- NaH (Fm-3m), (110) surface, 10.2 Å film: LDA ionization potential 4.1 eV
- Cd<sub>4</sub>S<sub>3</sub>Se (P3m1), (11-20) slab, 4.2 Å slab: AM05 electron affinity 3.5 eV
- Pb<sub>2</sub>GeSiO<sub>8</sub> (Pmmm): GGA-PBEsol volume 11 Å³ per atom
- AgInTe2 (I-42d): GGA-PBEsol bulk modulus 45 GPa [experiment: bulk modulus 34.01 GPa (powder)]
- Ga<sub>2</sub>Al<sub>2</sub>N<sub>2</sub>AsP (Pm): AM05 (remark: doubtful: it includes the strain energy of another functional's geometry) energy of mixing from GaAlNP and GaAlNAs in the R3m structure 4.234 meV/atom
- rhombohedral indium monoselenide, two-dimensional crystal, 2-layer-thick film: LDA cleavage energy 0.2 J/m²
- YbMg<sub>2</sub>Sb<sub>2</sub> (P-3m1), (0001) slab, 22.2 Å slab: r²SCAN+D3(BJ) (remark: 4f levels left out) ionization potential 3.9 eV
- PdCo<sub>3</sub> (P-6m2): r²SCAN density of states within about 0.4 eV of the Fermi level 0.751 states/eV per atom, spin polarisation near the Fermi level -65.14 %, largest spin moment on one atom 1.977 μB
- SnBiSbTe4 (R3m), sheet, 1 layer: PET-OMat-S (machine-learned potential) (remark: doubtful: it includes the strain energy of another functional's geometry) energy of formation -0.2 eV per atom
- SnSi<sub>7</sub> (P-43m): GGA-PBE density 2.960 g/cm³, mean distance to the nearest neighbour 2.413 Å, lattice constant a 5.613 Å, mean distance from Si to its 4 nearest neighbours 2.416 Å, mean distance from Sn to its 4 nearest neighbours 2.547 Å
- iron palladium (FePd) (R-3m), neutral Pd-site vacancy (VPd), Fe-rich limit, 32-atom supercell: SevenNet-l3i5 (machine-learned potential) defect formation energy 1.4 eV
- PbSbAsO<sub>6</sub> (P312), (11-20) slab, 7.8 Å slab: r²SCAN ionization potential 7.6 eV
- bismuth sulfide (Bi<sub>2</sub>S<sub>3</sub>) (R-3m): PBE+D3(BJ) volume 25 Å³ per atom [experiment: Bi2S3 (Pnma): volume 25.11 Å³/atom (diffraction)]
- TaNbAsP (Imm2): GGA-PBEsol (remark: doubtful: it includes the strain energy of another functional's geometry) energy of formation -0.9 eV per atom
- Mg<sub>4</sub>ZnO<sub>5</sub> (R-3m), neutral O-site vacancy (VO) (site 3 of 3), supercell size: 40 atoms: PBEsol0 (remark: doubtful) theoretical widest gap near the Fermi level 2.738 eV
- cesium dihydrogen phosphate (CsH<sub>2</sub>PO<sub>4</sub>) (P2<sub>1</sub>/m), neutral Cs-site vacancy (VCs), vs. pure elements, 32 atoms/cell: PBE+D3(BJ) (remark: doubtful: it includes the strain energy of another functional's geometry) defect formation energy 5.7 eV
- Cd<sub>5</sub>STe<sub>4</sub> (R3m): GGA-PBE theoretical band gap 0.3 eV
- MgCd<sub>2</sub>ZnTe<sub>4</sub> (Cm), (010) slab, 4.6 Å slab: PBE0@PBE theoretical band gap 3.6 eV
- CaPbS<sub>2</sub> (R-3m), (11-20) slab, 4.1 Å slab: HSE06@PBE ionization potential 5.5 eV
- AuMn (Pm-3m), neutral Mn antisite on the Au site (MnAu), supercell size: 32 atoms: GGA-PBEsol mean outward shift of the defect site's first shell of neighbours -0.011 Å, largest shift of a host atom 0.053 Å
- PdZrWS<sub>6</sub> (Cm), Cl replacing S (ClS) (site 3 of 6), 1 out of 18: PBE+D3(BJ) density of states within about 0.4 eV of the Fermi level 0.201 states/eV per atom
- Li6F5Cl (P2/m), O substituting for F (site 2 of 3), 1 in 10: SevenNet-0 (machine-learned potential) substitution energy 3.4 eV
- Ti<sub>4</sub>C<sub>3</sub>N (Pm-3m): r²SCAN+rVV10 longitudinal speed of sound in a polycrystal 10.52 km/s, transverse speed of sound in a polycrystal 6.476 km/s, elastic Debye temperature 990.8 K
- AgSe (F-43m), (110) slab, 6.2 Å slab: GGA-PBEsol mean distance to the nearest neighbour 2.494 Å, distance between the film's outermost nuclei 4.577 Å, shortest distance between two atoms 2.476 Å